Computed values

- ordered In$_{0.4}$Ga$_{0.6}$Sb [F222, no. 22], Ge$_{Ga}$ (site 2 of 2), 1 in 9: HSE06 substitution energy 1.35 eV
- Sb2SeTe2 [P-1]: PBE0 (remark: doubtful) calculated width of the largest electronic gap close to E$_{F}$ 0.483 eV, calculated HOMO-LUMO energy gap ΔE$_{HL}$ 0.483 eV; vs measured: Sb2SeTe2 (alloy, R-3m): band gap 0.38 eV (4.2 K, infrared transmission)
- wurtz-stannite Ag$_{2}$CdSiS$_{4}$, vanadium-for-Cd substitution, 1 in 4: r2SCAN M$_{tot}$ per cell 3 Bohr magnetons, maximum spin magnetic moment on a single atom 2.470 Bohr magnetons
- CaTiN$_{2}$ [Pmmn, no. 59], (100) face, 7.2 Å film: PET-OMAD-S (machine-learned potential) surface energy γ 1.25 J/m2